At the PBE level, a (001) slab of tetragonal calcium tungsten oxide CaWO4 (space group I41/a) (8.6 Å slab) shows a VBM depth below vacuum of 7.61 eV.
At the r2SCAN+D3(BJ)-ATM level, a two-dimensional crystal of orthorhombic ordered W0.5Mo0.5Se2 (space group Pmmn) (2 ML) shows a VBM depth below vacuum of 5.28 eV.
According to HSE06, the (10-10) surface of hexagonal-diamond Ge (space group P63/mmc) (13.9 Å film, hydrogen-capped) has a VBM depth below vacuum of 4.60 eV.
At the PBE+U level, the (100) surface of HfTiO4 (space group I-4m2) (5.9 Å film) shows a VBM depth below vacuum of 6.43 eV.
At the HSE06@PBE level, the (010) surface of monoclinic HfO2 (space group P21/c) (10.4 Å film) shows a VBM depth below vacuum of 4.90 eV.
At the PBEsol level, a (100)-oriented film of magnesium zinc oxide Mg5ZnO6 (about 13 Å thick, with cadmium in place of the outermost magnesium) shows a VBM depth below vacuum of 4.78 eV.
At the PBE level, a (0001) slab of hexagonal La2O3 (space group P-3m1) (18.1 Å slab) shows a VBM depth below vacuum of 5.34 eV.
At the PBEsol level, a two-dimensional crystal of ordered BiSbSe0.25S0.75Te2 (remark: doubtful) shows a VBM depth below vacuum of 4.94 eV.
According to HSEsol, the (110) surface of zinc-blende InP (space group F-43m) (12.5 Å film) has a VBM depth below vacuum of 5.66 eV. In experiments on it, the ionisation energy is 5.85 eV ((110) face, photoemission).
At the PBE+D3 level, a two-dimensional crystal of rhombohedral Cd1 Cl6 Ge1 (space group R3) (2 ML) (remark: doubtful) shows a VBM depth below vacuum of 7.73 eV.
At the rVV10 level, a two-dimensional crystal of hexagonal B1 N1 (space group P-6m2) (1L) shows a VBM depth below vacuum of 5.84 eV.
According to LDA, a (11-20) slab of CuPt-ordered In0.5Ga0.5Sb (11.2 Å slab) has a VBM depth below vacuum of 4.67 eV.
According to PBEsol, a (100) slab of orthorhombic cesium barium iodide CsBaI3 (space group Pnma) (9.1 Å slab) has a VBM depth below vacuum of 6.01 eV.
According to r2SCAN, a (110) slab of cubic cesium molybdenum thallium fluoride Cs2MoTlF6 (space group Fm-3m) (13.5 Å slab) has a VBM depth below vacuum of 3.54 eV.
At the HSE06 level, a (11-20) slab of rhombohedral ordered AlAs0.5Sb0.5 (space group R3m) (18.7 Å slab) shows a VBM depth below vacuum of 5.27 eV.
At the PBE level, the (110) surface of CaHF (space group F-43m) (7.6 Å film) shows a VBM depth below vacuum of 4.92 eV.
At the PBE level, a (010) slab of monoclinic cesium indium telluride CsInTe3 (space group P21/c) (6.6 Å slab) shows a VBM depth below vacuum of 4.49 eV.
At the PBE level, a two-dimensional crystal of As1 N4 Sb3 (remark: doubtful) shows a VBM depth below vacuum of 4.76 eV.
According to rSCAN, a two-dimensional crystal of monoclinic ordered Sn0.5Ge0.5Bi2Te4 (space group Cm) (2 ML) (remark: doubtful) has a VBM depth below vacuum of 5.33 eV.
According to PBE+D3(BJ), a two-dimensional crystal of ordered BiBr0.5I1.5Cl (remark: doubtful) has a VBM depth below vacuum of 6.77 eV.
According to WC, a (110) slab of tetragonal Cl1 Cs1 I1 Tl1 (space group P4mm) (10.3 Å slab) has a VBM depth below vacuum of 5.02 eV.
According to HSE06@PBE, a (001) slab of rutile-type ZrO2 (space group P42/mnm) (8.1 Å slab) has a VBM depth below vacuum of 6.39 eV.
At the HSE06@PBE level, a (110) slab of orthorhombic Li2 O3 Si1 (space group Cmc21) (4.7 Å slab) shows a VBM depth below vacuum of 6.91 eV.
At the PBE+D3(BJ) level, a two-dimensional crystal of monoclinic S1 Se1 Sn1 (space group P21/m) (2 ML) shows a VBM depth below vacuum of 6.04 eV.